Task: estimate the r²SCAN result for a (010) film of Au4 Ba3 (around 12 angstroms thick, outermost gold swapped out for nickel).
Answer: work function 2.29 eV

Task: estimate the PBEsol result for the (100) surface of Hf2Zr2CN (Cmmm) (11.3 Å film).
Answer: work function 3.43 eV

Q: What does PBEsol give for the (11-20) surface of TaNb2VN4 (P3m1) (7.2 Å film)?
A: The work function is 4.17 eV.

Task: estimate the TASK result for 9R Li (0001) (R-3m) (22.3 Å thick film) (remark: doubtful: the run may have ended in a false, metastable or unconverged electronic or spin state).
Answer: work function 3.01 eV
Measurements on Li (Im-3m) find a work function of 2.93 eV.

Task: estimate the r²SCAN result for Al3 Ti1 Zr2 (10-10) (P6_3/mmc) (9.3 Å thick film).
Answer: work function 3.85 eV

Task: estimate the HISS result for Gd1 Pd2 Si1 (100) (Pnma) (7.3 Å thick film).
Answer: work function 4.51 eV

Task: estimate the PBEsol result for C1 Ta2 (10-11) (P-31m) (10.1 Å thick film).
Answer: work function 3.37 eV

Q: What does MS1 give for a (10-10) film of Pt2 Ru1 Sc3 (~12 Å thick ({211} of the parent cubic lattice))?
A: The work function is 3.53 eV.